r2SCANh gives delafossite AgInO2 [R-3m] a formation enthalpy of -1.24 eV atom⁻¹.
r2SCANh predicts that nickel [Fm-3m] has an isotropic shear modulus of 107 GPa, a Young's modulus (isotropic average) of 274 GPa, an orientation-averaged Poisson's ratio of 0.287, an elastic constant C11 of 316 GPa, an elastic constant C12 of 164 GPa and an elastic constant C13 of 164 GPa. Experiment gives Ni (Fm-3m) a shear modulus of 75 GPa (fcc), a Young's modulus of 207 GPa (fcc, average), a Poisson's ratio of 0.3 (annealed), a C11 of 250 GPa (rounded values) and a C12 of 152 GPa (single crystal, 298 K).
OFR2 gives thallium gallium ditelluride [I4/mcm] a calculated electronic band gap of 0.50 eV. Experiment gives TlGaTe2 (I4/mcm) a band gap of 1.2 eV (indirect).
LAK predicts that Nb2CAs MAX phase [P6_3/mmc] (remark: without LO-TO splitting) has a maximum zone-center phonon frequency (no LO-TO splitting) of 582 cm^-1.
PBE+D3 predicts that C15 ZrV2 has a total magnetic moment per atom of 0.00 μ_B/atom.
rVV10 predicts that PbTaSe2 [P-6m2] has a vL of 3.17 km s⁻¹, a shear-wave speed of 1.56 km s⁻¹ and a Debye temperature of 161 K. Experiment gives it a Debye temperature of 161 K (from the low-temperature heat capacity, on a single crystal).
PBE gives caesium bismuth telluride [C2/m] a mean atomic volume of 38.7 Å³ per atom. Experiment gives it a volume of 36.49 Å³/atom (293 K, diffraction).
optB88-vdW predicts that LaOs4Sb12 [Im-3] has a vL of 4.26 km s⁻¹, a shear-wave speed of 2.38 km s⁻¹ and a Debye temperature of 268 K. In the lab, it shows a Debye temperature of 270 K (single crystal, calorimetric, relaxation calorimetry).
r2SCAN0 gives t-sodium tetrathioantimonate a calculated minimum vertical gap between the valence and conduction bands of 4.24 eV.
vdW-DF-cx gives B2 ScAg [Pm-3m] a lattice parameter along the a axis of 3.386 Å. Experiment gives it a = 3.412 Å (experimental lattice constant quoted from earlier work).
LC-ωPBE predicts that barium copper sulfide fluoride [P4/nmm] (on the r2SCAN structure) has a calculated minimum vertical gap between the valence and conduction bands of 7.57 eV. Experimentally, it has a band gap of 3.2 eV (P4/nmm, 298 K, bulk, undoped).
BLYP gives K3Cu3Th2S7 [Cmcm] a formation enthalpy of -1.42 eV atom⁻¹.
PBE0 gives CsInCl3 [I4/m] a calculated electronic band gap of 3.68 eV. As measured, it has an optical gap of 2.9 eV (charge-ordered distorted double perovskite, 300 K, optical absorbance in diamond anvil cell).
PBEsol predicts that CsSbSe2 [P2_1/c] has a lattice parameter along the a axis of 7.586 Å, a unit-cell edge length b of 10.084 Å, a length of lattice vector c of 7.422 Å and a crystallographic angle β of 102.24 °.
PBEsol predicts that zinc-blende GaAs [F-43m] (remark: without LO-TO splitting) has a maximum zone-center phonon frequency (no LO-TO splitting) of 263 cm^-1. In experiments on GaAs (F-43m), the highest zone-centre phonon is 268.2 cm⁻¹ (far-infrared ellipsometry).
AM05 predicts that Co3Al2Si3O12 garnet (remark: in its own antiferromagnetic order) has a total magnetic moment per atom of 0.00 μ_B/atom.